Calculated properties

According to HSE06+D3(BJ), a neutral Hf monovacancy (V_Hf) (site 1 of 2) in Hf2Ta2SSe7 (space group P3m1) (periodic cell with 36 atoms) has an electronic DOS in a window of about ±0.4 eV centered on the Fermi energy of 0.359 states/eV per atom.
According to HSE06 hybrid DFT, a slab model of the (001) surface of Ti2MoGe2Si4 (thickness: approx. 13 Å, indexing: ordered cell, substitution: Sn for outermost Si) has an electronic DOS in a window of about ±0.2 eV centered on the Fermi energy of 0.233 states/eV per atom, a spin polarisation in the vicinity of the Fermi level of -2.24 % and a maximum local spin moment of 1.109 Bohr magnetons.
According to HISS, a Ti4TaAl5(110) slab (space group P4/mmm) (7.9 Å thick) has an electronic DOS in a window of about ±0.2 eV centered on the Fermi energy of 0.607 states/eV per atom.
According to WC, a Ti3Co2Cu3(10-10) slab (space group P-62m) (5.6 Å thick) has a work function φ of 3.63 eV.
According to r2SCAN meta-GGA, a Sr2BiF2(101) slab (space group I4/mmm) (7.8 Å thick) (remark: doubtful) has a work function φ of 2.12 eV.
According to vdW-DF2, a SnGe5(010) slab (space group P21/m) (6.2 Å slab, dangling bonds saturated with H) has an ionization energy of 4.96 eV.
According to DFT (PBEsol), a Nb8Rh(110) slab (space group I4/mmm) (13.7 Å thick) has an electronic DOS in a window of about ±0.2 eV centered on the Fermi energy of 0.907 states/eV per atom.
At the HSE06 hybrid DFT level, V3GaC (space group Cmcm) (remark: doubtful: it includes the strain energy of another functional's geometry) shows a formation energy from the elements of -0.52 eV per atom.
At the HISS level, La2PdAgGe2 (space group P-6m2) shows a calculated energy gap of 0.00 eV.
According to HSE12s, the (100) surface of Zr3Cr2N5 (space group C2/m) (17.5 Å film) has an electronic DOS in a window of about ±0.2 eV centered on the Fermi energy of 0.169 states/eV per atom, a spin polarisation in the vicinity of the Fermi level of -32.66 % and a maximum local spin moment of 3.079 Bohr magnetons.
At the r2SCAN+rVV10 level, Cu2CrS4 (space group I-42m) shows a lattice parameter a of 5.217 Å, a c-axis lattice parameter of 9.946 Å, a D_calc of 3.771 g/cm³, a mean nearest-neighbour (NN) spacing of 2.161 Å and an average interlayer distance d of 4.973 Å.
According to PBEsol+D3(BJ), substitutional Cu on the Ca site (Cu_Ca) in Ca3PBr3 (space group Pm-3m) (8.33% Cu doping) (remark: doubtful: the moment doesn't fit the electron count, so bands are partly filled on this k-mesh) has a total spin moment ms of the cell of 0.820 Bohr magnetons and a maximum local spin moment of 0.267 Bohr magnetons.
Experiment gives SrY2O4 (Pnma) a longitudinal speed of sound of 6.175 km/s (polycrystal, 99% dense, ultrasonic pulse-echo), a transverse speed of sound of 3.479 km/s (polycrystal, 99% dense, ultrasonic pulse-echo) and a Debye temperature of 471 K (ceramic, from elastic constants, 98.8% dense, sound velocity). At the MACE-MPA-0 (machine-learned potential) level, strontium yttrate (space group Fd-3m) shows a vL (polycrystal) of 5.897 km s⁻¹, an aggregate shear-wave velocity VS of 2.972 km s⁻¹ and a Debye temperature ΘD from the average sound velocity of 385.1 K.
At the BEEF-vdW level, substitutional B on the Ge site (B_Ge) in GeCu2O4 (space group C2/c) (on 1 of 4 sublattice sites) (remark: doubtful: it includes the strain energy of another functional's geometry) shows a substitution energy E_sub of 0.22 eV.
According to DD-r2SCANH, Re substituting for W in wolframite-type MgWO4 (space group P2/c) (1 in 4) (remark: doubtful: differences from other cells or methods may come from unequal k-meshes, smearings or other settings) has a maximum local spin moment of 0.493 Bohr magnetons.
At the HSE06 hybrid DFT level, substitutional Sn on the Al site (Sn_Al) in UPtAl (space group P-62m) (on 1 of 9 sublattice sites) shows an electronic DOS in a window of about ±0.4 eV centered on the Fermi energy of 0.402 states/eV per atom, a spin polarisation in the vicinity of the Fermi level of 9.83 %, a total spin moment ms of the cell of 21.06 Bohr magnetons and a maximum local spin moment of 2.039 Bohr magnetons.
According to r2SCAN meta-GGA, a ZrNiGa(10-10) slab (space group P-62m) (17.7 Å thick) has a calculated energy gap of 0.00 eV.
At the MACE-MPA-0 (machine-learned potential) level, a BaCoF6(11-20) slab (space group R-3m) (10.9 Å thick) shows a surface formation energy of 0.19 J m-2.
According to DFT (PBEsol), Zr3GaN (space group Cmcm) has a formation energy from the elements of -1.17 eV per atom.
According to HSE12s, P substituting for C in Mn3ZnC (space group Pm-3m) (25% P) has an electronic DOS in a window of about ±0.4 eV centered on the Fermi energy of 0.292 states/eV per atom, a spin polarisation in the vicinity of the Fermi level of -42.43 %, a total spin moment ms of the cell of 47.45 Bohr magnetons and a maximum local spin moment of 4.091 Bohr magnetons.
At the DFT (PBEsol) level, Sc5ZrAu4 (space group P4/mmm) shows an electronic DOS in a window of about ±0.2 eV centered on the Fermi energy of 0.903 states/eV per atom, an isotropic shear modulus μ (Hill approximation) of 42.91 GPa, a Hill-averaged Young's modulus of 113.0 GPa, a second-order elastic constant C11 of 149.3 GPa, a second-order elastic constant C12 of 78.20 GPa and a second-order elastic constant C13 of 84.08 GPa.
At the DFT (PBEsol) level, a Ta5Co(100) slab (space group C2/m) (4.8 Å thick) shows a magnetization M of 0.25 Bohr magnetons per atom.
At the r2SCAN meta-GGA level, Pt17AuAg9 (space group I4mm) shows an electronic DOS in a window of about ±0.4 eV centered on the Fermi energy of 0.930 states/eV per atom.
At the DFT (PBEsol) level, a Ni6SiS2(100) slab (space group I4mm) (3.5 Å thick) shows a surface formation energy of 1.51 J m-2.
At the DFT (PBEsol) level, a neutral C monovacancy (V_C) in TiHfCN (space group P4/mmm) (periodic cell with 32 atoms) shows an electronic DOS in a window of about ±0.4 eV centered on the Fermi energy of 0.285 states/eV per atom.
According to HSE06 hybrid DFT, PdNi3 (space group R-3m) has a calculated energy gap of 0.00 eV.
At the r2SCAN+SOC level, L10 VIr shows an electronic DOS in a window of about ±0.4 eV centered on the Fermi energy of 1.049 states/eV per atom.
In experiments on MnNi3 (Pm-3m), the saturation moment per atom is 1.1 μB (Cu3Au(L1_2) type, ordered, extrapolated to 0 K, highest reported value). According to r2SCAN meta-GGA, L12 MnNi3 (space group Pm-3m) has a magnetization M of 1.39 Bohr magnetons per atom.
According to HSE06 hybrid DFT, Y3AlSe2 (space group Immm) has a calculated energy gap of 0.00 eV.
According to rMS-RPBEl, LiVF4 (space group Cmmm) has a magnetization M of 0.33 Bohr magnetons per atom.
At the r2SCAN+D3(BJ) level, Ca2LaZn2Ga2 (space group R-3m) (remark: doubtful: it includes the strain energy of another functional's geometry) shows a formation energy from the elements of -0.47 eV per atom.
According to DFT (PBEsol), Ga2Al3N5 (space group C2/m) has a Debye temperature ΘD from the average sound velocity of 936.4 K.